## AlGa3O6 (Cm)
MACE-MPA-0+D3(BJ) (machine-learned potential) results
bulk modulus B0: 168 GPa

## Sn2CoPd (Pnnm)
MACE-MPA-0 (machine-learned potential) results
bulk modulus B0: 102 GPa

## MnLa2SiO6 (P-1)
SevenNet-l3i5 (machine-learned potential) results
remark: not the ground state
bulk modulus B0: 158 GPa

## PtZnAs2 (R3m)
PET-MAD-S 1.6 (machine-learned potential) results
bulk modulus B0: 79 GPa

## GeHfN2 (R-3m)
r2SCAN+rVV10 results
bulk modulus B0: 178 GPa

## Zr3HfO8 (Immm)
PBE results
bulk modulus B0: 199 GPa

## Cs2TaBiS6 (Fm-3m)
PET-OMAD-S (machine-learned potential) results
bulk modulus B0: 49 GPa

## Pb2Pt3TeS (R3m)
PET-OMAD-S (machine-learned potential) results
remark: doubtful: it relaxed to a cell whose proportions differ from the given one's by over 8%
bulk modulus B0: 62 GPa

## yttrium monotelluride (F-43m)
PET-OMAD-S (machine-learned potential) results
bulk modulus B0: 39 GPa
experimental value: YTe (Fm-3m): bulk modulus = 67 GPa (powder, high-pressure energy-dispersive XRD)

## HfTi3Si3Ge (Pm)
PET-OMAD-S (machine-learned potential) results
bulk modulus B0: 140 GPa

## AlCsSe2 (Fd-3m)
PBEsol results
bulk modulus B0: 31 GPa

## Ca2GeO4 (P21/c), on the lattice of Ca2SiO4
MACE-MPA-0 (machine-learned potential) results
bulk modulus B0: 101 GPa

## PdCoSi2 (P21)
PET-OMat-S (machine-learned potential) results
bulk modulus B0: 182 GPa

## Ta2NbWRu4 (P4mm)
PET-MAD-S 1.6 (machine-learned potential) results
bulk modulus B0: 213 GPa

## NiW3 (Pm-3m)
PBEsol results
remark: doubtful
bulk modulus B0: 297 GPa

## rock-salt hafnium mononitride (Fm-3m)
PBE results
bulk modulus B0: 272 GPa
experimental value: bulk modulus = 306 GPa (rock salt, from single-crystal elastic constants)